Calculated properties

compound, symmetry, case, measured, method, V/N [Å3/atom]
Pb2Zr11N10, C2/m, -, -, r2SCAN, 14.1
RbKCu2Te2, "Cm, monoclinic", -, -, r2SCAN, 31.4
PbSnS2, P21/c, -, -, HSE06+D3, 23.9
ordered Ba0.2Sr0.8O, "R3m, rhombohedral", -, -, r2SCAN, 17.8
TlCaN, "P4/nmm, tetragonal", -, -, r2SCAN, 19.2
Rb2ZnSnTe4, "I-42m, tetragonal", -, -, r2SCAN+rVV10, 34.9
Cu16Sb2Si7Se23, "P1, triclinic", -, -, r2SCANh, 21.2
Th3MnSi5, "P6/mmm, hexagonal", -, -, r2SCAN, 20.5
CaAl2S4, "Pnma, orthorhombic", -, -, r2SCAN, 21.6
Y4C7, P21/c, -, -, r2SCAN, 14.5
ordered Zr3Ge0.5Si0.5, "Amm2, orthorhombic", -, -, r2SCAN, 21.1
Nb14S5, "Pnma, orthorhombic", -, volume 16.24 Å³/atom (diffraction), r2SCAN, 16.4
EuB2O4, "Pccn, orthorhombic", -, EuB2O4 (Pbcn): volume 12.34 Å³/atom (diffraction), HSE06, 11.5
ThTi2O6, "C2/c, monoclinic", nonmagnetic calculation, ThTi2O6 (C2/c): volume 12.07 Å³/atom (diffraction), HSE06, 12.1
TiIrGe, F-43m, -, -, r2SCAN, 17.3
GdBi30CrSe40S8, "P1, triclinic", -, -, r2SCAN+rVV10, 29.9